DFT results

Within r2SCAN, a dilute Ga dopant in tantalum germanide (Ta₂Ge) (space group Pnma) (remark: it replaces Ge) is found to have a heat of solution at saturation of 0.17 eV and a change of volume of 0.2 Å³ per solute atom.

Within r2SCAN, F on O's site next to N on O's site in HfSiO4 (space group I41/amd) is found to have a lowest energy found relative to the nearest pair (charge 0, 3.36 Å apart) of 0.41 eV, a lowest energy found relative to the nearest pair (charge 0, 4.03 Å apart) of 0.25 eV, a lowest energy found relative to the nearest pair (charge 0, 4.14 Å apart) of 0.43 eV, a lowest energy found relative to the nearest pair (charge 0, 4.19 Å apart) of 0.21 eV, a lowest energy found relative to the nearest pair (charge 0, 4.53 Å apart) of 0.43 eV and a lowest energy found relative to the nearest pair (charge 0, 4.9 Å apart) of 0.38 eV.

Within r²SCAN with HSE06 band edges, a hydrogen interstitial defect (Hᵢ) in layered lithium niobite is found to have a transition level above valence band (+1/0) of 1.50 eV, a transition level below conduction band (+1/0) of 0.90 eV, a transition level above valence band (0/-1) of 2.06 eV and a transition level below conduction band (0/-1) of 0.35 eV.

The (010) facet of ordered Sr₀.₇₅Ca₀.₂₅O (space group Cmmm) (terminated by Sr₂O₂ over SrCaO₂, from the bulk band edges) was studied in r2SCAN, where its electron affinity equals -0.14 eV.

A fluorine dopant on an oxygen site (F_{O}) in LaSiBO₅ stillwellite (space group P3₁) (3a site (0.55, 0.4, 0.67), most favorable growth conditions for the defect) was studied in r²SCAN with HSE06 band edges (remark: further charges may be stable), where its formation energy with Fermi level at valence band top (charge +1) equals -2.91 eV, its formation energy with Fermi level at valence band top (charge 0) equals 2.43 eV and its formation energy with Fermi level at valence band top (charge -1) equals 6.95 eV.

Within r2SCAN, MgSn(BO3)2 (space group R-3) is found to have a volume of 9.6 Å³ per atom. In experiments on MgSn(BO3)2 (R-3), the volume is 9.55 Å³/atom (diffraction).

A nitrogen dopant on a selenium site (N_{Se}) in Dy₃CuGeSe₇ (space group P6₃) (6c site at fractional coordinates (0.09, 0.57, 0.75), growth optimized for forming this defect) was studied in r²SCAN with HSE06 band edges (remark: further charges may be stable), where its formation energy with Fermi level at valence band top (charge 0) equals 2.99 eV and its formation energy with Fermi level at valence band top (charge -1) equals 3.27 eV.

Within r²SCAN+rVV10, the (101̄7) facet of BiSiTe₃ (space group R3̄) (terminated by Te over Te (out of SiTe), Si (out of SiTe), BiTe and Te, from the bulk band edges) is found to have an electron affinity of 4.01 eV.

Within r2SCAN, the (101̄0) facet of LaTiSbO₆ (space group P3̄1c) (terminated by half a layer of La₂O₄ over TiSb) is found to have a filled surface states above valence top of 0.38 eV and a tensile surface stress averaged over directions of -0.4 N/m.

A carbon dopant on a nitrogen site (C_{N}) in Ga₇BN₈ (space group Cm) (4b (0.08, 0.28, 0.53)) was studied in HSE06, where its emission width at 300 K (electron capture at charge 0) equals 0.54 eV.

Within r2SCAN, the (011) facet of monoclinic wolframite-type copper tungstate (terminated by O over Cu) is found to have an empty surface states below conduction bottom of 0.44 eV and a tensile surface stress averaged over directions of -0.1 N/m.

C on N's site in BaMg3TiN4 (space group Cm) (site 2a at 0.62 0 0.37) was studied in r²SCAN with HSE06 band edges, where its emission width at 300 K (electron capture at charge 0) equals 0.46 eV.